First-principles data

Ni3AgAl4 (space group R3m) / EAM (force field) / average volume per atom 14.8 A^3/atom
TaTeSe3 (space group Ama2) / r²SCAN / average volume per atom 24.8 A^3/atom
NaGaTe2 (space group I-42d) / GGA-PBEsol / average volume per atom 33.0 A^3/atom
SrAuP (space group P-6m2) / GGA-PBEsol / average volume per atom 22.5 A^3/atom
NaHCl2 (space group C2/m) / HSE / average volume per atom 23.6 A^3/atom
La2Cd3Ga2 (space group C2/m) / GGA-PBEsol / average volume per atom 23.7 A^3/atom
Sr2GeO4 (space group I4/mmm) / AM05 / average volume per atom 13.1 A^3/atom
NbVN2 (space group Imm2) / GGA-PBEsol / average volume per atom 9.6 A^3/atom
CsAgRuCl6 (space group P312) / GGA-PBEsol / average volume per atom 31.1 A^3/atom
Pd2Au2Ag3 (space group C2/m) / EAM (force field) / average volume per atom 16.2 A^3/atom
Pb3CdTe4 (space group R-3m) / MACE-MPA-0 (machine-learned potential) / average volume per atom 33.6 A^3/atom
ordered Ca2Ir2GaSi0.5Ge0.5 (space group I4mm) / GAM / average volume per atom 21.2 A^3/atom
ordered In0.25Al0.625Ga0.125P0.75Sb0.25 (space group Pm) / GGA-PBEsol / average volume per atom 23.6 A^3/atom
Sc3Rh4Zn (space group R-3m) / r²SCAN / average volume per atom 15.6 A^3/atom
SbSeO (space group C2) / MACE-MPA-0+D3(BJ) (machine-learned potential) (remark: doubtful: it relaxed to a cell whose proportions differ from the given one's by over 8%) / average volume per atom 20.2 A^3/atom
Tb2O2Te (space group I4/mmm) / r²SCAN / average volume per atom 19.3 A^3/atom [lab value: volume 19.32 Å³/atom (diffraction)]
CaFeNiSi2 (space group I-4m2) / PET-OMat-S (machine-learned potential) / average volume per atom 15.2 A^3/atom
ScZrZn2 (space group P4/mmm) / PET-OMAD-S (machine-learned potential) / average volume per atom 17.8 A^3/atom
Sr6AsP2At3 (space group C2/m) / PET-MAD-S 1.6 (machine-learned potential) / average volume per atom 37.2 A^3/atom
La2CuAuIn6 (space group Amm2) / GGA-PBEsol / average volume per atom 24.0 A^3/atom
HfPdSi (space group Pnma) / r²SCAN / average volume per atom 16.0 A^3/atom [lab value: volume 16.05 Å³/atom (diffraction)]
rock-salt AlAs (space group Fm-3m) / GGA-PBEsol / average volume per atom 18.1 A^3/atom [lab value: AlAs (F-43m): volume 22.67 Å³/atom (diffraction)]
Ga2V2O7 (space group C2/m) / r²SCAN / average volume per atom 11.5 A^3/atom
ordered TaTe1.75S0.25 (space group Pm) / rev-vdW-DF2 / average volume per atom 25.8 A^3/atom
La2Ni3PtGe4 (space group P-4m2) / r²SCAN / average volume per atom 17.6 A^3/atom
AlB2-type HfB2 (space group P6/mmm) / r²SCAN / average volume per atom 9.9 A^3/atom [lab value: volume 9.90 Å³/atom (diffraction)]
wurtzite-derived MgGeN2 / PET-OMAD-S (machine-learned potential) / average volume per atom 11.8 A^3/atom
RuPS (space group P2_1/c) / r²SCAN / average volume per atom 15.0 A^3/atom
TiNbFe4 (space group P-3m1) / SevenNet-0 (machine-learned potential) / average volume per atom 12.8 A^3/atom
LiO (space group P-6m2) / r²SCAN+D4 / average volume per atom 8.1 A^3/atom [lab value: LiO (P63/mmc): volume 8.47 Å³/atom (diffraction)]
ordered MgSe0.75S0.25 (space group R3m) / r²SCAN / average volume per atom 31.6 A^3/atom
YbMgSn (space group P-62m) / SevenNet-l3i5 (machine-learned potential) / average volume per atom 26.7 A^3/atom